* trigonal ordered SbCl1.5I1.5 (P31m, no. 157), sheet, 1 layer: PBE+D3(BJ) calculated band gap 2.4 eV
* HfZrO4 (P21/m), (010) surface, 3.6 Å film: HSE06@PBE calculated band gap 5.4 eV
* monoclinic arsenic triselenide (As2Se3) (C2/m, no. 12), sheet, 1 layer: HSE03 calculated band gap 1.1 eV; vs observed: bulk As2Se3 (amorphous): optical gap 1.8 eV (300 K, optical absorption)
* tetragonal ordered Al0.5In0.5N (P-4m2, no. 115): HSEsol calculated band gap 2.3 eV; vs observed: Al0.5In0.5N (alloy, wurtzite, P63mc): optical gap 2.56 eV (film, sputtered on sapphire, degenerate n-type 10^20-10^21 cm-3, Burstein-Moss shifted)
* orthorhombic FeCoB (110) surface (Fmmm, no. 69), 7.1 Å film: DFT-LDA calculated band gap 0.0 eV
* orthorhombic ordered HfSi0.5Ge0.5 (Pmmm, no. 47): DFT (PBE) calculated band gap 0.0 eV
* SrPbCuO3 (Imm2), (100) surface, 5.3 Å film: DFT (PBEsol) calculated band gap 0.0 eV
* trigonal ordered Mg0.25Zn0.75O (11-20) surface (P3m1, no. 156), 8.2 Å film: DFT (PBE) calculated band gap 1.6 eV; vs observed: Mg0.25Zn0.75O (alloy, wurtzite, P63mc): band gap 3.8 eV (film, 300 K, optical absorption)
* monoclinic LuNbS6 (Pm, no. 6), sheet, 2 layers: vdW-DF-cx calculated band gap 0.0 eV
* MoCrC2 (P-3m1): DFT (PBE) calculated band gap 0.0 eV
* Zn3SSe2 (P3m1): HSE06@PBE calculated band gap 2.3 eV
* SrPb2F6 (P-3m1): DFT (PBEsol) calculated band gap 4.6 eV
* ilmenite-type MgGeO3 (R-3), (10-11) surface, 8.2 Å film: r2SCAN meta-GGA calculated band gap 2.9 eV; vs observed: bulk MgGeO3 (Pbca): optical gap 5.68 eV (polycrystal, 295 K, diffuse reflectance)
* monoclinic ordered W0.75Mo0.25SO (Cm, no. 8): HSE03 calculated band gap 1.2 eV
* tetragonal Hf4AlGe (I422, no. 97): DFT (PBE) calculated band gap 0.0 eV
* γ-yttrium disilicate (010) surface, 16.2 Å film: rev-vdW-DF2 calculated band gap 4.1 eV
* rhombohedral magnesium silicon phosphide (MgSiP2) (R-3m, no. 166): DFT-LDA calculated band gap 0.0 eV; vs observed: MgSiP2 (I-42d): band gap 2.2 eV
* antifluorite magnesium silicide: PW91 calculated band gap 0.2 eV; vs observed: band gap 0.78 eV (anti-fluorite)
* rhombohedral BiSbSe3 (R3m, no. 160), sheet, 2 layers: PBE+D3 calculated band gap 0.4 eV
* wurtzite beryllium oxide (10-10) surface (P63mc, no. 186), 18.7 Å film: r2SCAN meta-GGA calculated band gap 6.5 eV; vs observed: bulk BeO (P63mc): band gap 10.5 eV (300 K, average over anisotropy)
* orthorhombic TiSi3O8 (C222, no. 21): DFT (PBE) calculated band gap 3.1 eV
* HP3-silicon disulfide (110) surface, 9.5 Å film: DFT (PBE) calculated band gap 2.4 eV
* trigonal Cd2ZnTe3 (P3m1, no. 156): HSE06@PBE calculated band gap 1.3 eV
* monoclinic MoRuNi (001) surface (C2/m, no. 12), 12.0 Å film: DFT (PBEsol) calculated band gap 0.0 eV